formula, symmetry, case, functional, remark, result, experiment
Ag2HgBr2I2, "P1, #1", -, DFT-PBEsol, doubtful, average high-frequency dielectric constant 5.501; mean long-wavelength refractive index 2.345, -
BaTiSe3, P3m1, -, DFT-PBEsol, doubtful, average high-frequency dielectric constant 15.68; mean long-wavelength refractive index 3.959, "BaTiSe3 (P31c): refractive index 3.2 (in the basal plane, polarised FTIR with ellipsometry)"
Rb2Sb2TeSe3, "P1, #1", -, DFT-PBEsol, doubtful, average high-frequency dielectric constant 6.846; mean long-wavelength refractive index 2.616, -
Cd2HgS2Te, "I-4m2, #119", -, AK13, -, average high-frequency dielectric constant 6.165; mean long-wavelength refractive index 2.483, -
ScLaSe3, P21/m, -, DFT-r2SCAN, doubtful, average high-frequency dielectric constant 7.731; mean long-wavelength refractive index 2.780, -
CsAu, "Pm-3m, #221", P = 2 GPa, DFT-PBEsol, doubtful, average high-frequency dielectric constant 7.196; mean long-wavelength refractive index 2.683, -
BaCdAsF, P4/nmm, +0.75% uniaxial strain along [001], DFT-PBEsol, doubtful, average high-frequency dielectric constant 8.593; mean long-wavelength refractive index 2.931, -
CsSrSb, P63/mmc, -, DFT-PBEsol, doubtful, average high-frequency dielectric constant 9.927; mean long-wavelength refractive index 3.151, -
CsK2Au3Sb2, R-3m, -, DFT-PBEsol, doubtful, average high-frequency dielectric constant 10.78; mean long-wavelength refractive index 3.284, -
XeCl2, I4/mmm, -, SG4, -, average high-frequency dielectric constant 2.077; mean long-wavelength refractive index 1.441; linear birefringence (e-ray index minus o-ray index) 0.249, -
NaBa2O6At, "Fm-3m, #225", -, DFT-PBEsol, doubtful, average high-frequency dielectric constant 4.037; mean long-wavelength refractive index 2.009, -
Cs2ThI6, "Fm-3m, #225", -, DFT-PBEsol, -, average high-frequency dielectric constant 3.955; mean long-wavelength refractive index 1.989; linear birefringence (e-ray index minus o-ray index) 0.000, -
ZnPb2S2Se, "C2, #5", -, DFT-PBEsol, doubtful, average high-frequency dielectric constant 13.01; mean long-wavelength refractive index 3.607, -
SrSbAsO6, "P-31m, #162", -, DFT-PBEsol, -, average high-frequency dielectric constant 3.563; E_onset (α = 10 μm⁻¹) 3.768 eV; R(589 nm) 11.50 %; index of refraction n for 589 nm light 2.026; optical constant k at λ = 589 nm 0.000; index of refraction n for 193 nm light 2.060, -
PbHfSe3, "Pm-3m, #221", -, HLE16, doubtful, average high-frequency dielectric constant 13.53; mean long-wavelength refractive index 3.678, -
SrPb2Te3, "P-3m1, #164", -, DFT-PBEsol, doubtful, average high-frequency dielectric constant 13.84; mean long-wavelength refractive index 3.720, -